MgLaCu2Ga2 (P-3m1), (11-20) surface, 8.5 Å film | HSE06 | computed VBM–CBM gap 0.00 eV
BaAlSnH (P3m1, no. 156) | r²SCAN | atomic volume 24.5 Å3/atom
Y2ZnSb4 (P-4m2, no. 115) | HSE06 | average DOS within approximately ±0.4 eV of the Fermi level 0.237 states/eV per atom
Au2Ga5 (C2/c), (001) surface, 9.8 Å film | PBEsol | nearest-neighbor distance averaged over all atoms 2.564 Å | height difference between the highest and lowest nuclei in the film 8.062 Å | shortest interatomic distance 2.514 Å
MoFe4 (I4/m, no. 87) | r²SCAN (remark: doubtful) | average DOS within approximately ±0.2 eV of the Fermi level 0.529 states/eV per atom | spin polarization near EF 7.80 % | max. atomic spin moment ms 2.575 μ_B
Mg6STeSe4 (C2/m, no. 12) | PBEsol | static dielectric constant κ 19.8
bismuth telluride (Bi2Te3) (R3m, no. 160), 2D sheet, number of layers: 1 | r2SCAN+D3(BJ) (remark: doubtful) | directionally averaged hole effective mass (harmonic mean) 0.503 m_e
CeIr2B2C (I4/mmm, no. 139) | r²SCAN | a-axis lattice constant 3.852 Å | unit-cell edge length c 10.30 Å | theoretical density 12.13 g/cm³ | nearest-neighbor distance averaged over all atoms 1.945 Å | avg. distance from Ir to its 4 NNs 2.198 Å; vs measured: a = 3.849, c = 10.357 Å (diffraction)
Cd4HgS3Te2 (Cm), (010) surface, 4.3 Å film | HSE06 | computed minimum direct energy gap 2.767 eV
Mg7In (C2/m, no. 12), neutral N_{i} center, 32-atom supercell, Mg-rich conditions | HSE06 (remark: doubtful: it includes the strain energy of another functional's geometry) | E_f -0.38 eV
Al2CO (P-4m2), neutral O vacancy, 32-atom cell, from the pure elements | PBEsol | E_f 6.10 eV
Y3Sc2AlN6 (C2/m, no. 12), neutral V_{N} center (site 1 of 2), vs. pure elements, 36 atoms/cell | r²SCAN | E_f 3.64 eV
La2S3 (C2/m), (010) surface, 6.3 Å film | PBEsol | valence band maximum below the vacuum level 4.85 eV
Y3PtGa3 (P-1), neutral Pt-on-Ga antisite (next to 1 Ga and 3 Pt), 28-atom cell | HSE06 | average DOS within approximately ±0.4 eV of the Fermi level 0.478 states/eV per atom
SrCu3O4 (Pm-3n, no. 223), neutral V_{O} center, vs. pure elements, 32 atoms/cell | vdW-DF-cx (remark: doubtful: it includes the strain energy of another functional's geometry) | E_f 2.26 eV
Zr4FeGa (110) (P4/mcc, no. 124), film 4.6 angstroms in thickness | HSE06 | computed VBM–CBM gap 0.00 eV
Ti5Ni3 (P4/mmm, no. 123) | HISS | average DOS within approximately ±0.2 eV of the Fermi level 0.603 states/eV per atom
MgYPd5AsP (P4mm, no. 99) | PBEsol | formation energy per atom -0.83 eV per atom
Zr2CoSi (010) (Pmc2_1, no. 26), film 15.9 angstroms in thickness | MS-PBEl | computed VBM–CBM gap 0.00 eV
Pt3AgCu2Al2 (Pmmm, no. 47), neutral Al_{Cu} center, supercell size: 32 atoms | PBEsol | average DOS within approximately ±0.4 eV of the Fermi level 0.276 states/eV per atom
Pd5AgP (P4/mmm), Cd substituting for Ag, 1 in 4 | HSE06 | average DOS within approximately ±0.4 eV of the Fermi level 0.317 states/eV per atom
Ta2NbO6 (P42/mnm) | WC | average DOS within approximately ±0.4 eV of the Fermi level 0.302 states/eV per atom
Ca3LaNi8 (R3m, no. 160), neutral V_{Ca} center (next to 1 Ca, 3 La and 12 Ni), vs. pure elements, 36 atoms/cell | LDA (remark: doubtful: it includes the strain energy of another functional's geometry) | E_f 0.87 eV
cubic magnesium peroxide, B_{O} center, sublattice concentration 1/32 | SevenNet-l3i5 (machine-learned potential) | energy of substitution 2.08 eV